DFT results

Compound  Space group  experiment  Functional  Volume [Å³/atom]
pyrochlore AgO3Sb  -  volume = 13.44 Å³/atom (298 K, diffraction)  RPBE  14.6
MnGa4 intermetallic  Im-3m  -  rVV10  18.0
C15 Mo2Zr  Fd-3m  volume = 18.15 Å³/atom (diffraction)  r2SCAN meta-GGA  18.3
pyrite-type MnTe2  -  volume = 27.89 Å³/atom (diffraction)  r2SCAN meta-GGA  28.0